Calculated properties

Within DFT (r2SCAN), Cu3I2O4Sr2 [I4/mmm] is found to have a magnetisation μ0M of 0.053 T.
Within r2SCAN+U, Rb2NaNiF6 [I4/mmm] is found to have a magnetisation μ0M of 0.081 T.
Within DFT (r2SCAN), FeCoNi3 [Cmcm] is found to have a magnetisation μ0M of 1.49 T and a spin polarisation at the Fermi level of -56 %.
Bi2CuO12Se4 [P21/c] was studied in DFT (r2SCAN), where its magnetisation μ0M equals 0.039 T.
Within r2SCAN+rVV10, CsAgPuBr5 [C2/c] is found to have a magnetisation μ0M of 0.20 T.
Within r2SCAN+U, BaBiCr2O8 [C2/m] is found to have a magnetisation μ0M of 0.055 T and a spin polarisation at the Fermi level of 100 %.
Li2PaSc2Se6 [C2/m] was studied in DFT (r2SCAN), where its magnetisation μ0M equals 0.044 T.
Experiment gives Fe2Ge7U3 (Cmmm) a net moment of 0.275 μB/atom (at 2 K, by magnetisation measurements, on a single crystal). Within DFT (r2SCAN), Fe2Ge7U3 [Cmmm] is found to have a magnetisation μ0M of 0.24 T and a spin polarisation at the Fermi level of 55 %.
AgIr5S8 [F-43m] was studied in DFT (r2SCAN), where its magnetisation μ0M equals 0.093 T and its spin polarisation at the Fermi level equals 100 %.
B6Ba7IrO18 [R-3] was studied in DFT (r2SCAN), where its magnetisation μ0M equals 0.025 T.
Li4CaCu3F12 [Im-3] was studied in r2SCAN+U, where its magnetisation μ0M equals 0.18 T.
Within DFT (r2SCAN), Cr2Na3PuS6 [C2/m] is found to have a magnetisation μ0M of 0.54 T.
K2CrNp2S6 [C2/m] was studied in r2SCAN+rVV10, where its magnetisation μ0M equals 0.40 T.
F8FeNa6 [Immm] was studied in r2SCAN+U, where its magnetisation μ0M equals 0.24 T.
LaY3 [P-6m2] was studied in DFT (r2SCAN), where its magnetisation μ0M equals 0.034 T and its spin polarisation at the Fermi level equals -4 %.
Within DFT (r2SCAN), AsGeN2V4 [P-6m2] is found to have a magnetisation μ0M of 0.047 T and a spin polarisation at the Fermi level of -26 %.